{"formula": "tetragonal Nb3Sr2KO10", "sg": "#123", "xc": "r2SCAN+D3(BJ)-ATM", "remark": "without LO-TO splitting", "highest phonon wavenumber at q = 0 (without LO–TO splitting) [1/cm]": 950}
{"formula": "monoclinic HPbSeCl", "sg": "#12", "xc": "rVV10", "effective mass of electrons [m_e]": 0.83}
{"formula": "monoclinic ordered Al0.5In0.5VO4", "sg": "#12", "xc": "AM05", "remark": "doubtful", "effective mass of electrons [m_e]": 3.76}
{"formula": "rhombohedral Sn3NO4F3", "sg": "#146", "case": "at a pressure of 5 GPa", "xc": "HISS", "calculated electronic band gap [eV]": 2.41}
{"formula": "WZrS2Se2", "sg": "P3m1", "case": "+1.6% biaxial strain in the (0001) plane", "xc": "r2SCAN+rVV10", "average volume per atom [A^3/atom]": 22.1}
{"formula": "trigonal TiZrHfBa3O9", "sg": "#156", "case": "ε_biax = +1% in the (0001) plane", "xc": "optB88-vdW", "E_strained − E_unstrained [meV per atom]": 2.961, "average in-plane stress (tensile positive) [GPa]": 3.281}
{"formula": "Hf2MoIn", "sg": "P4/mmm", "case": "at 2 GPa", "xc": "HSE06 hybrid DFT", "lowest Γ-point phonon frequency excluding acoustic modes (imaginary reported as negative) [1/cm]": 88.69}
{"formula": "trigonal ZnPbSSe", "sg": "#156", "xc": "PET-OMat-S (machine-learned potential)", "lowest Γ-point phonon frequency excluding acoustic modes (imaginary reported as negative) [1/cm]": 44.68, "mean phonon thermal conductivity κph at a temperature of 300 K [W/(m·K)]": 2.622, "κL perpendicular to c at 300 K [W/(m·K)]": 3.005, "lattice thermal conductivity κL along c at 300 K [W/(m·K)]": 1.857, "direction-averaged lattice contribution to the thermal conductivity at 300 K with every element isotopically pure [W/(m·K)]": 2.652}
{"formula": "orthorhombic Ti2C", "sg": "#60", "xc": "PET-OMAD-S (machine-learned potential)", "heat of formation [eV/atom]": -0.68}
{"formula": "rhombohedral Sc2MgSe4", "sg": "#166", "xc": "PET-OMat-S+D3(BJ) (machine-learned potential)", "lowest Γ-point phonon frequency excluding acoustic modes (imaginary reported as negative) [1/cm]": -27.85}
{"formula": "tetragonal Zr2TiSi2", "sg": "#127", "xc": "PET-MAD-S 1.6 (machine-learned potential)", "average volume per atom [A^3/atom]": 17.7}
{"formula": "tetragonal NiCo2YB", "sg": "#123", "case": "fixed YRh2NiB cell", "xc": "r2SCAN meta-GGA", "calculated electronic band gap [eV]": 0.00}
{"formula": "In2AlP2As", "sg": "I-4m2", "xc": "PET-OMAD-S (machine-learned potential)", "lowest Γ-point phonon frequency excluding acoustic modes (imaginary reported as negative) [1/cm]": 53.28, "mean phonon thermal conductivity κph at a temperature of 300 K [W/(m·K)]": 17.48, "κL perpendicular to c at 300 K [W/(m·K)]": 20.21, "direction-averaged lattice contribution to the thermal conductivity at 300 K with every element isotopically pure [W/(m·K)]": 17.50}
{"formula": "LiInAs", "sg": "P-3m1", "xc": "PET-OMat-S (machine-learned potential)", "Hill shear modulus [GPa]": 24.35, "aggregate Young's modulus Y (VRH) [GPa]": 60.25, "elastic stiffness coefficient c11 [GPa]": 72.65, "elastic stiffness coefficient c12 [GPa]": 17.92, "elastic stiffness coefficient c13 [GPa]": 21.41, "elastic stiffness coefficient c33 [GPa]": 77.73}
{"formula": "monoclinic ordered PbS0.6Se0.4", "sg": "#12", "xc": "DFT (PBEsol)", "heat of formation [eV/atom]": -0.55}
{"formula": "orthorhombic SnO2", "sg": "#62", "case": "fixed PbO2 cell", "xc": "HSE06 hybrid DFT", "lowest Γ-point phonon frequency excluding acoustic modes (imaginary reported as negative) [1/cm]": -69.06}
{"formula": "tetragonal GeS2", "sg": "#137", "xc": "PET-OMAD-S+D3(BJ) (machine-learned potential)", "mean phonon thermal conductivity κph at a temperature of 300 K [W/(m·K)]": 15.90, "κL perpendicular to c at 300 K [W/(m·K)]": 23.27, "lattice thermal conductivity κL along c at 300 K [W/(m·K)]": 1.161, "direction-averaged lattice contribution to the thermal conductivity at 300 K with every element isotopically pure [W/(m·K)]": 16.59}
{"formula": "PdAu2AgIn", "sg": "P3m1", "xc": "HSE06 hybrid DFT", "average volume per atom [A^3/atom]": 19.8}
{"formula": "Fe4Pt4AlGa", "sg": "P2/m", "xc": "r2SCAN meta-GGA", "heat of formation [eV/atom]": -0.42}
{"formula": "rhombohedral ordered Mg0.4Cd0.6S0.2Te0.8", "sg": "#160", "xc": "rev-vdW-DF2", "harmonic mean of the directional hole effective masses [m_e]": 0.214}
{"formula": "MgSnO3", "sg": "C2/m", "xc": "r2SCAN meta-GGA", "average Mg-site bond length (6 nearest neighbors) [angstrom]": 2.161}
{"formula": "orthorhombic ordered CsMg0.5Cd0.5As0.75P0.25", "sg": "#42", "xc": "WC", "remark": "doubtful: it includes the strain energy of another functional's geometry", "heat of formation [eV/atom]": -0.68}
{"formula": "orthorhombic InTi3B4", "sg": "#47", "case": "fixed Sc3InB4 cell", "xc": "r2SCAN meta-GGA", "room-temperature resistivity [μΩ-cm]": 38.1}
{"formula": "ZrCoGe2", "sg": "P4/nmm", "xc": "HSE06 hybrid DFT", "bulk modulus B0 [GPa]": 141}
{"formula": "SnGePb6", "sg": "P3m1", "xc": "HSE06 hybrid DFT", "heat of formation [eV/atom]": 0.28}
{"formula": "wurtzite CdSe", "case": "ε_biax = +2% in the (10-10) plane", "observed": "unstrained CdSe (P63mc): volume 28.05 Å³/atom (diffraction)", "xc": "DFT (PBEsol)", "average volume per atom [A^3/atom]": 28.6}
{"formula": "monoclinic ordered Hf0.5Ti2.5MoGa2", "sg": "#12", "xc": "DFT (PBEsol)", "longitudinal wave velocity of the polycrystalline aggregate [km/s]": 5.436, "isotropic aggregate VS [km/s]": 2.842, "Debye temperature from elastic constants [K]": 378.0}
{"formula": "orthorhombic ordered GaP0.8Sb0.2", "sg": "#44", "case": "+1% (100) biaxial strain, out-of-plane dimension fixed", "xc": "DFT (PBEsol)", "E_strained − E_unstrained [meV per atom]": 2.485, "average in-plane stress (tensile positive) [GPa]": 1.807}
{"formula": "CaScZn4", "sg": "Pmmm", "xc": "PET-OMat-S (machine-learned potential)", "remark": "without LO-TO splitting", "highest phonon wavenumber at q = 0 (without LO–TO splitting) [1/cm]": 220}
{"formula": "cubic Ga4As3Bi", "sg": "#215", "xc": "r2SCAN meta-GGA", "longitudinal wave velocity of the polycrystalline aggregate [km/s]": 4.347, "isotropic aggregate VS [km/s]": 2.537, "Debye temperature from elastic constants [K]": 287.0}
{"formula": "tetragonal ZnNi2Au", "sg": "#119", "xc": "r2SCAN meta-GGA", "room-temperature resistivity [μΩ-cm]": 7.9}
{"formula": "ZrW2S5Se", "sg": "Cm", "case": "at 1.5 GPa", "xc": "r2SCAN+rVV10", "calculated electronic band gap [eV]": 0.00}